DFT results

Q: What does WC give for Au<sub>2</sub>CaSnS<sub>3</sub>Te (Cm)?
A: The V/N is 26.0 Å³/atom.

Task: estimate the DFT (PBEsol) result for Hf<sub>2</sub>ZrGa<sub>3</sub> (Cmmm).
Answer: V/N 17.8 Å³/atom

Q: What does WC give for Ca<sub>3</sub>PtAl<sub>3</sub>Sn<sub>2</sub> (P-62m)?
A: The V/N is 22.1 Å³/atom.

Task: estimate the r2SCAN meta-GGA result for Na<sub>2</sub>CaSnBr<sub>6</sub> (R3).
Answer: V/N 31.9 Å³/atom

Q: What does MACE-MPA-0 (machine-learned potential) give for HfSn<sub>3</sub>Zr<sub>4</sub>C<sub>2</sub> (Fmmm)?
A: The V/N is 19.8 Å³/atom.

Q: What does DFT (PBEsol) give for Hg<sub>3</sub>ZnS<sub>4</sub> (R3m)?
A: The V/N is 23.7 Å³/atom.

Task: estimate the r2SCAN+D3(BJ) result for GeSbSe<sub>3</sub> (R-3).
Answer: V/N 26.8 Å³/atom

Task: estimate the DFT (PBEsol) result for BaSrIrNiO<sub>6</sub> (F-43m).
Answer: V/N 12.2 Å³/atom

Q: What does HSE06 hybrid DFT give for Ba4Cd2Sb3P (Cm)?
A: The V/N is 36.3 Å³/atom.

Q: What does DFT (PBEsol) give for Ca<sub>4</sub>Sn<sub>2</sub>Se<sub>5</sub>S (C2)?
A: The V/N is 25.4 Å³/atom.

Q: What does TPSSh give for Mg8SeSTe6 (Pm)?
A: The V/N is 31.4 Å³/atom.

Task: estimate the r2SCAN-L result for Mg<sub>4</sub>IrRhGe<sub>2</sub> (P-6m2).
Answer: V/N 17.3 Å³/atom

Q: What does OFR2 give for HfPd2In (Fm-3m)?
A: The V/N is 17.2 Å³/atom.

Task: estimate the MACE-MPA-0 (machine-learned potential) result for CsNaSn<sub>2</sub>O<sub>3</sub> (C2).
Answer: V/N 26.1 Å³/atom

Task: estimate the HSE12s result for moganite (SiO2) (C2/c).
Answer: V/N 13.3 Å³/atom
In experiments on SiO2 (C2/c), the volume is 12.67 Å³/atom (298 K, diffraction).

Q: What does HISS give for wurtzite GaAs (P6<sub>3</sub>mc)?
A: The V/N is 22.4 Å³/atom.
Measurements on GaAs (F-43m) find a volume of 22.59 Å³/atom (diffraction).

Task: estimate the r2SCAN meta-GGA result for Li2ZnSi (F-43m).
Answer: V/N 13.5 Å³/atom
In experiments on Li2ZnSi (P-3m1), the volume is 16.06 Å³/atom (diffraction).

Task: estimate the MACE-MPA-0 (machine-learned potential) result for Ba<sub>3</sub>OS<sub>2</sub> (P-3m1) (uniaxial strain ∥ [1-100]: +0.8%).
Answer: V/N 29.5 Å³/atom

Q: What does r2SCAN meta-GGA give for SrLaPd<sub>2</sub>As<sub>2</sub> (C2/m)?
A: The V/N is 23.1 Å³/atom.

Q: What does r2SCAN+D3(BJ)-ATM give for Ti<sub>3</sub>RuAg<sub>4</sub> (P4/mmm)?
A: The V/N is 16.1 Å³/atom.

Task: estimate the DFT (PBEsol) result for Al2BiSbTe4 (P2/m) (at 3 GPa).
Answer: V/N 25.8 Å³/atom

Q: What does DFT (PBEsol) give for MoSnPb (Ima2)?
A: The V/N is 21.2 Å³/atom.

Q: What does r2SCAN+D3(BJ) give for Tl2Ga2S3Te (P3m1)?
A: The V/N is 26.8 Å³/atom.

Task: estimate the GFN1-xTB (tight binding) result for TiPd<sub>7</sub> (I4/mmm) (-1.2% (100) biaxial strain).
Answer: V/N 15.3 Å³/atom